Simulation summary

r²SCAN+rVV10 with HSE06 band edges predicts that orthorhombic In4Se3 (010) with a cubic NaBr (100) overlayer has a ΔEv (NaBr relative to In4Se3) of -2.44 eV and a ΔEc (NaBr relative to In4Se3) of 2.27 eV.
r²SCAN+rVV10 with HSE06 band edges gives Cmcm CaAg(111) on Fm-3m CaO(100) (remark: this method failed a lab check: a barrier's change between two metals on one substrate) an n-type SBH of 1.51 eV and a p-type SBH of 3.80 eV.
r²SCAN+rVV10 with HSE06 band edges predicts that tetragonal Sn (110)/hexagonal GaN (10-10) (remark: this method failed a lab check: a barrier's change between two metals on one substrate) has an n-type SBH of 1.13 eV and a p-type SBH of 2.07 eV.
DFT (r2SCAN) gives the (100) surface of Co2Rh2Be3Si (P-4m2) (no spin) a surface energy of 2.62 J/m^2.
r²SCAN+rVV10 gives cubic AgBr (100)/cubic SrZrO3 (100), coincidence cell 4 a work of separation (WoS) of 0.778 J/m^2, a minimum atom–atom distance between film and substrate of 2.16 Å and an interface dipole potential of 2.17 eV.
a dielectric-dependent hybrid with spin–orbit coupling predicts that the β-Ga1.5Al0.5O3/β-Ga0.5Al1.5O3 heterojunction on a (010) β-Ga1.5Al0.5O3 substrate (remark: this method failed a lab check: barrier for holes) has a ΔEv (β-Ga1.5Al0.5O3 relative to β-Ga0.5Al1.5O3) of 0.192 eV.
HSE06 with spin-orbit coupling where it matters, at 300 K gives HgCd2ZnS4 (Pmn21) (carriers: electrons) a m*_DOS,e (HSE06) of 0.16 m_0.
r²SCAN with HSE06 band edges predicts that Sc3Si5 on top of ZnS (001) (remark: this method failed a lab check: a barrier's change between two contacts on one III–V crystal; this method failed a lab check: a barrier's change between two nitrides or other such compounds on Si or Ge) has an n-type SBH of 1.29 eV and a p-type SBH of 2.07 eV.
r²SCAN+rVV10 with HSE06 band edges predicts that rhombohedral Al2O3 (01-12) with a hexagonal AlN (10-10) overlayer has a ΔEv (AlN relative to Al2O3) of 1.44 eV and a ΔEc (AlN relative to Al2O3) of -1.11 eV.
r²SCAN+rVV10 with HSE06 band edges gives orthorhombic antiperovskite Ba3GeO (010) with a cubic CaO (100) overlayer a ΔEv (CaO relative to Ba3GeO) of -3.41 eV and a ΔEc (CaO relative to Ba3GeO) of 1.32 eV.
DFT (r2SCAN) predicts that Re4Si2Y (P42/mnm) (partner: sapphire(0001)) has a work of adhesion on sapphire(0001) (r2SCAN) of 1.94 J/m^2 and a wetting ratio Wa/Wc on α-Al₂O₃(0001) from the r2SCAN meta-GGA of 0.35.
DFT (r2SCAN) predicts that FN8Ta5 (C2/m) has an incompressibility of 212 GPa.
r²SCAN+rVV10 gives α-Al (110)/rhombohedral SrNiF6 (11-20) (remark: this method failed a lab check: work of separation) a work of separation (WoS) of 4.24 J/m^2.
r²SCAN+rVV10 with HSE06 band edges predicts that orthorhombic SrGd2O4 (001) with a cubic CuBr (110) overlayer (remark: 4f levels left out) has a ΔEv (CuBr relative to SrGd2O4) of 1.71 eV and a ΔEc (CuBr relative to SrGd2O4) of -1.19 eV.
Experiment gives Ir2Si2Y (P4/nmm) a band gap of 0 eV (a metal, no gap). hybrid DFT (HSE06) gives CaBe2Ge2-type Ir2Si2Y a calculated electronic band gap of 0.00 eV.
r²SCAN+rVV10 with HSE06 band edges predicts that α-GaGeTe (0001) with a cubic ZrO2 (111) overlayer has a ΔEv (ZrO2 relative to GaGeTe) of -3.33 eV and a ΔEc (ZrO2 relative to GaGeTe) of 0.859 eV.